Computed values

ordered Cs2.5K0.5As (space group P-6m2, no. 187) / PET-OMat-S (machine-learned potential) / energy of formation -0.28 eV per atom
ZrTaV2Ge2 (space group P4mm) / RPA@r2SCAN / energy of formation -0.59 eV per atom
PdVTa (space group P4mm, no. 99), 1:1 superlattice / revTPSS / energy of formation -0.20 eV per atom
Cu3YAsP (space group P3m1, no. 156), 1:1 superlattice / HSE06 hybrid DFT (remark: doubtful: it includes the strain energy of another functional's geometry) / energy of formation -0.67 eV per atom
Pt4Ti (space group R-3m, no. 166) / DFT (PBEsol) / energy of formation -0.37 eV per atom
Lu2NAs (space group R-3m, no. 166) / PET-OMat-S (machine-learned potential) / energy of formation -1.47 eV per atom
KAgBr2 (space group Pmmm), 3 + 3 superlattice / PET-OMat-S+D3(BJ) (machine-learned potential) / energy of formation -1.21 eV per atom
Ag2CaGe2 (space group I4/mmm, no. 139) / DFT (PBEsol) / energy of formation -0.35 eV per atom
Hf2ZnN (space group R-3m) / WC (remark: doubtful: it includes the strain energy of another functional's geometry) / energy of formation -1.14 eV per atom
FeCoYSiGe (space group P-4m2, no. 115), 1:1 superlattice / PET-OMat-S (machine-learned potential) / energy of formation -0.66 eV per atom
Sn3Ge3S2Se2Te2 (space group Pmm2), 1 + 1 superlattice / r2SCAN meta-GGA / energy of formation -0.19 eV per atom
NaLiPbGeBr3Cl3 (space group R3), 1 + 1 superlattice / rSCAN (remark: doubtful: it includes the strain energy of another functional's geometry) / energy of formation -1.38 eV per atom
PtPdZrSiGe (space group C222, no. 21), 2:2 superlattice / DFT (PBEsol) / energy of formation -0.75 eV per atom
YLuCr2O8 (space group Pmma), 2 + 2 superlattice / DFT (PBEsol) / energy of formation -2.68 eV per atom
ordered CeCoSi0.5Ge0.5H (space group P4mm, no. 99), 1:1 superlattice / AM05 (remark: doubtful: it includes the strain energy of another functional's geometry) / energy of formation -0.67 eV per atom
Zr4SiGe (space group P4/nbm), 1 + 1 superlattice / BLYP (remark: doubtful: it includes the strain energy of another functional's geometry) / energy of formation -0.60 eV per atom
Ca4AgAuN2 (space group Amm2), 1 + 1 superlattice / PET-OMAD-S (machine-learned potential) / energy of formation -0.76 eV per atom
Sn3Pb3S2Te4 (space group Pm) / PET-OMat-S (machine-learned potential) / energy of formation -0.38 eV per atom
AlRbAs (space group C2/m, no. 12) / DFT-LDA (remark: doubtful: it includes the strain energy of another functional's geometry) / energy of formation -0.47 eV per atom
ZrTiPt2Ni2Cd2 (space group P-4m2), 1 + 1 superlattice / AM05 (remark: doubtful: it includes the strain energy of another functional's geometry) / energy of formation -0.46 eV per atom
InAgSeS (space group P3m1, no. 156), 3:3 superlattice / DFT (PBEsol) / energy of formation -0.35 eV per atom
BaKP (space group F-43m, no. 216) / PET-OMat-S (machine-learned potential) / energy of formation -0.68 eV per atom
AuCdTi2 (space group P2_1/m, no. 11), 2:2 superlattice / DFT (PBEsol) / energy of formation -0.25 eV per atom
ordered CdS0.25Se0.25Te0.5 (space group I-4, no. 82) / r2SCAN meta-GGA / energy of formation -0.65 eV per atom
LaGaTe2 (space group Pmn21) / vdW-DF-cx (remark: doubtful: it includes the strain energy of another functional's geometry) / energy of formation -1.13 eV per atom
β-AuTi3 / r2SCAN meta-GGA / energy of formation -0.40 eV per atom
IrGa (space group Pnma) / LAK (remark: doubtful: it includes the strain energy of another functional's geometry) / energy of formation -0.36 eV per atom [lab value: IrGa (Pm-3m): formation enthalpy = -86.6 kJ/mol, or -0.4488 eV/atom (298 K, direct synthesis calorimetry)]
ordered BaTa0.5Nb0.5O3 (space group P4/mmm, no. 123), 1:1 superlattice / rSCAN (remark: doubtful: it includes the strain energy of another functional's geometry) / energy of formation -3.19 eV per atom
Ir4NiCoSi4 (space group P-3m1, no. 164), 1:1 superlattice / r2SCAN meta-GGA / energy of formation -0.59 eV per atom
Th2CuAgAsPO2 (space group Pmm2), 1 + 1 superlattice / SevenNet-l3i5 (machine-learned potential) / energy of formation -1.89 eV per atom
Pt3Ni3Mo2 (space group R-3m, no. 166), 2:2 superlattice / DFT (PBEsol) / energy of formation -0.02 eV per atom
CrTi2HfC2N2 (space group Cm), 2 + 2 superlattice / r2SCAN meta-GGA (remark: doubtful: it includes the strain energy of another functional's geometry) / energy of formation -1.24 eV per atom